DFT results

PET-MAD-S 1.6 (machine-learned potential) run on Rb2HfF6 [P-3m1, trigonal] finished: atomic volume = 17.0 Å³/atom; vs lab value: volume = 17.43 Å³/atom (diffraction)
PET-MAD-S 1.6 (machine-learned potential) run on Ti2NbZn [I4/mmm, tetragonal] finished: lowest ω_opt(Γ) (< 0 if imaginary) = 148.7 1/cm
HSE06 run on Ru3RhAl4(110) slab [P4/mmm, tetragonal], 10.5 Å thick layer finished: electron work function = 4.82 eV
HSE12s run on ThCu2P2 [P-3m1], (11-20) surface, 5.9 Å film finished: ionisation energy = 4.04 eV
PBEsol run on Co5Pt4, (110) thin film, film thickness ~11 Å, {100}-oriented with respect to the parent cubic axes, Cu in place of the outermost Co finished: density of electronic states g(E) within roughly 0.2 eV on either side of the Fermi level = 1.003 states/eV per atom, spin polarization near EF = -54.84 %, largest local spin magnetic moment μ_spin = 1.904 μB
r²SCAN run on Ca2Au3Al4Si2 [Cmmm, orthorhombic] finished: density of electronic states g(E) within roughly 0.4 eV on either side of the Fermi level = 0.304 states/eV per atom
HISS run on TlSe-type In0.5Ga0.5Se(100) slab, 8.1 Å thick layer finished: electron work function = 5.29 eV
r2SCAN+D3(BJ) run on ordered GaTe0.375Se0.625 [Cm, monoclinic] finished: harmonic mean of the directional hole effective masses = 0.302 mₑ
N12 run on Ti2Ru3IrAl2 [P4/mmm, tetragonal], Co dopant on a Ru site (Co_Ru) (next to 4 Al and 4 Ti), 1/12 substitution (remark: doubtful: it includes the strain energy of another functional's geometry) finished: ΔE_sub = 0.25 eV
r²SCAN run on Mn2Co3Ge [P-3m1, trigonal], Ga dopant on a Ge site (Ga_Ge), 1/6 substitution finished: density of electronic states g(E) within roughly 0.4 eV on either side of the Fermi level = 0.567 states/eV per atom, spin polarization near EF = 50.78 %, net magnetic moment of the simulation cell (spin only) = 53.23 μB, largest local spin magnetic moment μ_spin = 3.200 μB
r2SCAN+rVV10 run on Sn2PtSe6 [C2/m, monoclinic], two-dimensional structure, 1L finished: electron affinity = 4.71 eV
r2SCAN+rVV10 run on Mo3S3SeTe2 [Cm, monoclinic], two-dimensional structure, 2 monolayers finished: harmonic mean of the directional hole effective masses = 2.474 mₑ
LDA run on ordered Sn0.0625Ge0.9375 [Amm2, orthorhombic], neutral vacancy on the Ge sublattice (V_Ge) (site 9 of 11), 32 atoms/cell finished: computed HOMO-LUMO gap = 0.000 eV
PBEsol run on cubic BaSnO3 [Pm-3m, cubic], Gd dopant on a Ba site (Gd_Ba), with 7.14% gadolinium finished: unit cell dimension a = 4.128 angstrom, mean distance between the dopant and its 12 nearest neighbours = 2.817 angstrom, relative change in volume per atom = 0.478 %
r²SCAN run on TiHf2NbO8 [Cmmm, orthorhombic], neutral vacancy on the O sublattice (V_O) (next to 2 Hf and 1 Nb), 24-atom cell, μi = μi(pure element) (remark: doubtful: the cell's symmetry or starting geometry may have kept it from a lower structure) finished: formation energy = 7.10 eV
LDA run on ZrNiBi [Cmcm, orthorhombic], two-dimensional structure, 1L (remark: doubtful: it includes the strain energy of another functional's geometry) finished: E_form = -0.35 eV atom⁻¹